{"compound": "Ba3Pd7In2(100) slab", "space_group": "No. 12", "system": "14.0 Å thin film", "method": "r2SCAN+SOC", "D(E) averaged from about 0.2 eV below to about 0.2 eV above EF [states/eV per atom]": 0.478}
{"compound": "LaRhPF(100) slab", "space_group": "No. 129", "system": "9.7 Å thin film", "method": "SG4", "remark": "doubtful: it includes the strain energy of another functional's geometry", "surface energy per unit area [J/m2]": 1.19}
{"compound": "NbIr8", "space_group": "No. 139", "method": "MACE-MPA-0 (machine-learned potential)", "V/N [A^3/atom]": 14.8}
{"compound": "Sc5Sb4S(100) slab", "space_group": "No. 139", "system": "8.1 Å thin film", "method": "r2SCAN+D3(BJ)-ATM+SOC", "E_vac − EF [eV]": 3.93}
{"compound": "Mn2CuAs2O8", "space_group": "P-1", "system": "(001) surface, 18.5 Å film", "method": "r2SCAN+rVV10", "ionization potential [eV]": 5.76}
{"compound": "HfCo6Si6(10-11) slab", "space_group": "No. 191", "system": "11.0 Å thin film", "method": "PET-OMat-S (machine-learned potential)", "surface energy per unit area [J/m2]": 1.99}
{"compound": "Ga4AlPSb4(100) slab", "space_group": "No. 44", "system": "8.5 Å thin film", "method": "GGA-PBEsol", "surface energy per unit area [J/m2]": 0.60}
{"compound": "IrSn4(100) slab", "space_group": "No. 125", "system": "6.3 Å thin film", "method": "HSEsol", "D(E) averaged from about 0.2 eV below to about 0.2 eV above EF [states/eV per atom]": 0.461}
{"compound": "Co6Ni3Cu(110) slab", "space_group": "No. 38", "system": "7.6 Å thin film", "method": "HSE", "theoretical electronic band gap [eV]": 0.00}
{"compound": "Mn3P(110) slab", "space_group": "No. 82", "system": "12.4 Å thin film", "method": "r²SCAN", "D(E) averaged from about 0.2 eV below to about 0.2 eV above EF [states/eV per atom]": 0.514, "spin polarization P close to the Fermi level [%]": -24.24, "maximum atom-resolved spin moment [μB]": 3.600}
{"compound": "Ru2Ir3Co2(100) slab", "space_group": "No. 12", "system": "4.3 Å thin film", "method": "r²SCAN", "E_vac − EF [eV]": 4.67}
{"compound": "Fe3Al2Si3", "space_group": "P-1", "system": "Sb substituting for Si (6-fold site), 1 in 12", "measured": "undoped Fe3Al2Si3 (P-1): band gap = 0.18 eV (polycrystal, Arrhenius plot of resistivity)", "method": "DD-PBE0", "theoretical largest energy gap near the Fermi level [eV]": 0.208, "theoretical energy separation between the highest filled and lowest empty states [eV]": 0.208, "net μ_spin per cell [μB]": 1, "maximum atom-resolved spin moment [μB]": 0.570}